Calculated properties

We ran DFT (LDA) on hexagonal InCuSc₂O₄ (P-6m2, #187) and found that its ΔEf is -2.70 eV atom⁻¹.

When a two-dimensional crystal of ordered InSe₀.₅S₀.₅ is calculated with PBE+D3(BJ) (remark: doubtful), the ionisation energy is 6.29 eV.

When cubic BaTiO3 (Pm-3m) is calculated with WC, the V/N is 12.6 Å³ per atom. Experiment gives BaTiO3 (Pm-3m) a volume of 13.14 Å³/atom (298 K, diffraction).

We ran HSE06@PBE on cubic Na₂PtH₆ (Fm-3m, #225) ((001) in-plane biaxial strain of +1%) and found that its theoretical Eg is 4.40 eV.

We ran DFT-PBE on tetragonal ordered Ba₀.₅Sr₀.₅TiO₃ (I4mm, #107) and found that its V/N is 12.9 Å³ per atom.

When CuAu-ordered GaSb₀.₅As₀.₅ (P-4m2, #115) ((100) in-plane biaxial strain of +2.25%) is calculated with DFT-r2SCAN (remark: without LO-TO splitting), the highest phonon wavenumber at q = 0 (without LO–TO splitting) is 235 cm^-1.

When tetragonal SnTiO₂S (P4/mmm, #123) is calculated with DFT (LDA), the N(E) within ~0.2 eV of EF is 0.099 states/eV per atom.

When BaTiS3 (P63/mmc) is calculated with PET-OMat-S (machine-learned potential), the V/N is 23.4 Å³ per atom. Experiment gives it a volume of 22.92 Å³/atom (diffraction).